[HSE06 hybrid DFT] NbV2O6 (No. 136): net moment = 0.33 μB per atom
[HSE06+D3(BJ)] C2H6S2 (P212121): calculated band gap = 5.37 eV
[SevenNet-l3i5 (machine-learned potential)] Pb2HfZrO6 (No. 225): volume = 14.6 Å³ per atom
[GLLB-SC] BaSrZrS4 (No. 11), with the lattice vectors of BaSrTiS4: calculated smallest direct gap = 4.291 eV
[DD-RSH-CAM] C14H14N4O6 (No. 2), under 2 GPa: calculated band gap = 5.47 eV
[MACE-MPA-0 (machine-learned potential)] LuIrFeB2 (No. 119): bulk modulus = 69 GPa
[AM05] Os4Au5 (No. 139) (remark: doubtful: it includes the strain energy of another functional's geometry): energy of formation = 0.49 eV per atom
[PET-OMat-S (machine-learned potential)] Ru5CoAl4 (No. 123): energy of formation = -0.43 eV per atom
[HSE06 hybrid DFT] CaSrO4 (No. 12), under 12 GPa (remark: doubtful: two programs disagree under PBEsol): hole mass (harmonic mean over directions) = 2.006 m_e
[r2SCAN meta-GGA] TlBiTe (No. 62) (remark: doubtful: it includes the strain energy of another functional's geometry): energy of formation = -0.14 eV per atom
[HSE06+D3] C16H12N8Se2 (No. 2): calculated band gap = 2.84 eV
[HSE06+D3(BJ)] C6H8N3O5Re (No. 2), under 4 GPa: volume = 8.6 Å³ per atom [measured: C6H8N3O5Re (P-1) at ambient pressure: volume 10.56 Å³/atom (292 K, diffraction)]
[rVV10] Sn3Ge (I-42d), on the lattice of InSn3: density of states within about 0.2 eV of the Fermi level = 0.538 states/eV per atom
[PET-MAD-S 1.6 (machine-learned potential)] Ag12AuSb3 (Fmm2): lowest optical phonon at the zone centre (negative if imaginary) = 52.94 cm⁻¹
[r2SCAN meta-GGA] CoCu3C6N6 (No. 162): calculated band gap = 2.65 eV
[HSE06 hybrid DFT] Nb2Ti3Mo4 (P-3m1): density of states within about 0.2 eV of the Fermi level = 0.741 states/eV per atom
[r2SCAN meta-GGA] CoIn2 (No. 70), -0.75% uniaxial strain parallel to [001] (remark: doubtful: the average over energy may be far from the value at the Fermi level itself, and can even change the other way): density of states within about 0.4 eV of the Fermi level = 0.860 states/eV per atom
[HSE06 hybrid DFT] AgAlO2 (No. 33): onset of strong absorption (10 per μm) = 5.006 eV, reflectance at 589 nm = 9.358 %, refractive index at 589 nm = 1.881, extinction coefficient at 589 nm = 0.000, refractive index at 193 nm = 2.102, extinction coefficient at 193 nm = 0.478
[PET-MAD-S 1.6+D3(BJ) (machine-learned potential)] AuCd2InS4 (I-42m): lowest optical phonon at the zone centre (negative if imaginary) = -42.24 cm⁻¹
[HSE12] Sc2PSe (Pmmn), +1.5% biaxial strain in the (001) plane, other dimensions held: density of states within about 0.2 eV of the Fermi level = 0.248 states/eV per atom, energy relative to the unstrained cell = 6.475 meV/atom, mean in-plane stress, positive in tension = 3.420 GPa
[vdW-DF] Mn4Fe3Pd (No. 69): density of states within about 0.2 eV of the Fermi level = 1.432 states/eV per atom, spin polarisation near the Fermi level = 37.66 %, largest spin moment on one atom = 2.354 μB
[vdW-DF-cx] CaAu3Ni2 (P6/mmm): net moment = 0.00 μB per atom
[r2SCAN meta-GGA] Sc4In3N7 (I4mm): energy of formation = -1.21 eV per atom
[GGA-PBEsol] VO2 (No. 60): reflectance at 589 nm = 15.01 %, refractive index at 589 nm = 2.245, extinction coefficient at 589 nm = 0.188, refractive index at 193 nm = 2.112, extinction coefficient at 193 nm = 1.290 [measured: VO2 (P21/c): refractive index 2.59]